When Sn3Si5 in R3m is calculated with optB88-vdW (remark: doubtful: it includes the strain energy of another functional's geometry), the energy of formation is 0.17 eV per atom.
We ran HSE06 hybrid DFT on Mg2CdZn3O6 in P3m1 and found that its calculated band gap is 3.00 eV.
We ran DFT (PBEsol) on trigonal Al2In2NSb3 in P3m1 (remark: without LO-TO splitting) and found that its top optical phonon is 506 cm⁻¹.
When tetragonal Ga2NaKSi2 in P4mm is calculated with PET-OMat-S (machine-learned potential), the bulk modulus is 27 GPa.
When rhombohedral potassium hexafluoroaurate (KAuF6) in R-3m is calculated with r2SCAN meta-GGA (remark: doubtful: two programs disagree under PBEsol), the lattice constant a is 7.601 Å and the mean distance from the K site to its 12 nearest neighbours is 2.886 Å. In the lab, KAuF6 (R-3m) shows a = 7.496, c = 7.315 Å (diffraction).
When rhombohedral cesium lead iodide (CsPbI3) in R-3c is calculated with r2SCAN meta-GGA, the volume is 49.7 Å³ per atom. Measurements on CsPbI3 (Pnma) find a volume of 47.46 Å³/atom (295 K, diffraction).
When CdI2-type hafnium disulfide (-4.5% uniaxial strain along [11-20]) is calculated with r²SCAN+D3(BJ), the lowest optical phonon at the zone centre (negative if imaginary) is 155.5 cm⁻¹, the mean lattice thermal conductivity at 300 K is 15.41 W/(m K) and the mean lattice thermal conductivity at 300 K with a single isotope of each element is 15.54 W/(m K).
We ran PET-MAD-S 1.6 (machine-learned potential) on trigonal ZnHg2SSe2 in P3m1 and found that its energy of formation is -0.44 eV per atom.
When monoclinic Al4Sc3YGe4 in Cm is calculated with HSE06 hybrid DFT, the volume is 18.5 Å³ per atom.
When CsCl-type RhMn (+2.4% biaxial strain in the (110) plane, other dimensions held) is calculated with SCAN+rVV10, the net moment is 2.10 μB per atom.
We ran r2SCAN meta-GGA on orthorhombic Ga3In2P3Te3 in Pmm2 and found that its energy of formation is -0.41 eV per atom.
When rhombohedral ZnSb2S in R3m is calculated with PBEsol+D3, the energy of formation is -0.25 eV per atom.
When hexagonal GaRbGe in P6_3/mmc is calculated with HSE06 hybrid DFT, the energy of formation is -0.19 eV per atom.
When tetragonal NiRu2W in P4/mmm is calculated with r2SCAN meta-GGA, the energy of formation is -0.03 eV per atom.
We ran r²SCAN+rVV10 on trigonal Al3CuNiCo in P3m1 (+1.6% biaxial strain in the (11-20) plane) and found that its density of states within about 0.2 eV of the Fermi level is 0.390 states/eV per atom, its Drude plasma energy (mean over directions) is 4.884 eV, its resistivity times mean free path, ρλ (mean over directions) is 12.59 10⁻¹⁶ Ω m², its energy relative to the unstrained cell is 6.343 meV/atom and its mean in-plane stress, positive in tension is 5.129 GPa.
When orthorhombic MgAg2GeS2Te2 in Fmm2 is calculated with DFT-LDA, the density of states within about 0.2 eV of the Fermi level is 0.076 states/eV per atom.
We ran PET-OMAD-S (machine-learned potential) on ε-InAu3 (at 9 GPa) (remark: without LO-TO splitting) and found that its top optical phonon is 186 cm⁻¹.
We ran r2SCAN meta-GGA on cubic CoFeTiSi in F-43m (+0.75% biaxial strain in the (001) plane) (remark: without LO-TO splitting) and found that its top optical phonon is 345 cm⁻¹.
We ran DFT (PBEsol) on orthorhombic AlGa2ScN4 in Pmm2 (+3% uniaxial strain along [100], other dimensions held) and found that its energy relative to the unstrained cell is 10.01 meV/atom and its uniaxial stress, positive in tension is 8.945 GPa.
When cubic Zr3MgC in Pm-3m is calculated with DFT (PBEsol), the lowest optical phonon at the zone centre (negative if imaginary) is 173.4 cm⁻¹, the electron-phonon coupling constant λ is 0.375 and the electrons' mean free path at 300 K is 5.081 nm.
When LiCaBi in P63mc is calculated with HLE16, the mean electron mass is 0.23 electron masses.
When CsKRbBiF6 in R3 is calculated with r²SCAN+D3(BJ)-ATM, the highest zone-centre vibration of the computed cell is 448.0 cm⁻¹.
When CaAuCu4 in F-43m is calculated with HSE06 hybrid DFT (remark: doubtful: it includes the strain energy of another functional's geometry), the energy of formation is -0.20 eV per atom.
When C40 chromium disilicide in P6_222 is calculated with HSE06 hybrid DFT, the lattice constant a is 4.351 Å, the lattice constant c is 6.280 Å, the density is 5.234 g/cm³, the mean distance to the nearest neighbour is 2.440 Å, the shortest distance from Si to its first shell of neighbours is 2.439 Å and the longest distance from Si to its first shell of neighbours is 2.516 Å. In experiments on CrSi2 (P6222), a = 4.428, c = 6.363 Å (hexagonal) and the density is 5 g/cm³ (300 K).
We ran HSE06+D3 on Ca2In2S5 in P-3m1 and found that its calculated smallest direct gap is 1.713 eV.
When triclinic HgZnCd4Se6 in P1 is calculated with DFT (PBEsol), the transverse speed of sound in a polycrystal is 1.667 km/s and the elastic Debye temperature is 185.8 K.
When orthorhombic AlGa2As3 in Cmc2_1 is calculated with DFT (PBEsol), the hole mass (harmonic mean over directions) is 0.160 m_e, the shear modulus (Hill average) is 40.92 GPa, the Young's modulus (Hill average) is 102.8 GPa, the Poisson's ratio (Hill average) is 0.256 and the Vickers hardness (empirical estimate) is 6.178 GPa.
We ran r2SCAN meta-GGA on tetragonal magnesium selenate (MgSeO4) in I-4 and found that its density is 2.509 g/cm³, its mean distance to the nearest neighbour is 1.693 Å, its lattice constant a is 5.354 Å, its lattice constant c is 7.726 Å and its shortest distance from Mg to another atom is 1.939 Å.
We ran DFT-LDA on trigonal Mo2ScInO8 in P-3m1 and found that its calculated smallest direct gap is 2.822 eV.
When Cu7Co in Fm-3m is calculated with r2SCAN meta-GGA (remark: not the ground state), the density of states within about 0.2 eV of the Fermi level is 0.334 states/eV per atom, the spin polarisation near the Fermi level is -10.91 % and the largest spin moment on one atom is 1.879 μB.
When monoclinic GaIn2NaBr4 in P2/m is calculated with DFT-LDA, the energy of formation is -1.00 eV per atom.
We ran DFT (PBEsol) on tetragonal InY2CaO in P4/mmm and found that its lowest optical phonon at the zone centre (negative if imaginary) is 114.1 cm⁻¹, its resistivity from phonons at 300 K (in the basal plane) is 22.76 μΩ cm, its resistivity from phonons at 300 K (along c) is 34.51 μΩ cm, its electron-phonon coupling constant λ is 0.195 and its electrons' mean free path at 300 K is 10.06 nm.